Simulation summary

Calculations on tetragonal Al₂CuNi in P4/mmm (biaxially strained by +1% in the (100) plane, cell otherwise fixed) with GGA-PBEsol (remark: without LO-TO splitting) yield a highest zone-center phonon of 343 cm-1.

Calculations on buetschliite (CaK₂C₂O₆) (-1.5% biaxial strain parallel to (0001)) with GGA-PBE yield a lowest optical phonon at the zone centre (negative if imaginary) of 57.11 cm⁻¹, a mean electronic relative permittivity of 2.525, a long-wavelength refractive index (mean over directions) of 1.589 and a birefringence (extraordinary less ordinary index) of -0.171. Experiment gives unstrained CaK2C2O6 (R-3m) a refractive index of 1.453 (at 589 nm, along c).